Calculated properties

| formula | space group | case | method | remark | result | experiment |
|---|---|---|---|---|---|---|
| TiMnCo2 | P4/mmm | - | DFT-LDA | - | formation energy per atom -0.23 eV atom⁻¹ | - |
| Nb3TeBr7 | P3m1 | on the lattice of Nb3TeI7 | DFT-LDA | - | calculated Eg^dir 0.637 eV | - |
| AuCuPS4 | I-4 | - | GGA-PBEsol | - | mass per unit volume 4.812 g/cm3; average nearest-neighbour interatomic distance 2.147 Å; unit-cell parameter a 5.784 Å; lattice constant c 8.657 Å; average Au-site bond length (4 nearest neighbors) 2.454 Å | - |
| MoNb2Se3Te3 | P3m1 | - | r2SCAN+rVV10 | - | formation energy per atom -0.60 eV atom⁻¹ | - |
| IrRu5 | Cmmm | at 9 GPa | r²SCAN | - | unit-cell parameter a 3.770 Å; b 11.30 Å; lattice constant c 3.768 Å; mass per unit volume 14.43 g/cm3; average nearest-neighbour interatomic distance 2.654 Å; shortest Ru–neighbor distance in the first coordination shell 2.649 Å | - |
| Cd2GePbP4 | I-4 | fixed Zn2GePbP4 cell | HSE | - | calculated Eg^dir 1.446 eV | - |
| ZrNbFe2P2 | Pmn21 | - | r²SCAN | - | unit-cell parameter a 3.653 Å; b 6.219 Å; lattice constant c 6.958 Å; mass per unit volume 7.516 g/cm3; average nearest-neighbour interatomic distance 2.370 Å; shortest Fe–neighbor distance in the first coordination shell 2.225 Å | - |
| Ca2N2Br | C2/c | +0.5% biaxial strain in the (010) plane | GGA-PBEsol | doubtful: the average over energy may be far from the value at the Fermi level itself, and can even change the other way | density of states within about 0.2 eV of the Fermi energy 0.415 states/eV per atom | - |
| cinnabar (HgS) | - | (11-20)-plane biaxial strain: +1.5% | SevenNet-0+D3(BJ) (machine-learned potential) | - | mean atomic volume 24.4 Å3/atom | unstrained HgS (P3221): volume 23.55 Å³/atom (diffraction) |
| CaLa2CoO6 | R-3 | - | GAM | - | mean atomic volume 13.5 Å3/atom | - |
| ZrMo2O8 | C2/m | [001] axis strained uniaxially by +1.6% | HSE06+D3(BJ) | - | calculated energy gap 4.32 eV | - |
| BaZrO3 | R-3 | - | r²SCAN | - | bulk modulus B0 107 GPa | - |
| Co3Cu2Pd2Ni | P-4m2 | on the lattice of Co3Pt2Pd2Ni | GGA-PBEsol | - | density of states within about 0.2 eV of the Fermi energy 1.394 states/eV per atom; electron spin polarization in an energy window around EF -76.73 %; maximum local spin moment 1.831 μB | - |
| LaGa2 | P6/mmm | [1-100] axis strained uniaxially by +2% | SG4 | - | lowest zone-centre optic mode frequency (negative when imaginary) 65.64 cm⁻¹ | - |
| Pb4Rh2Au2CN | I4/mmm | - | r2SCAN+SOC | - | calculated energy gap 0.00 eV | - |
| C8H4N2S2 | P21/c | at 6 GPa | PBEsol+D3(BJ) | - | hole conductivity effective mass (directional harmonic mean) 1.664 m₀ | - |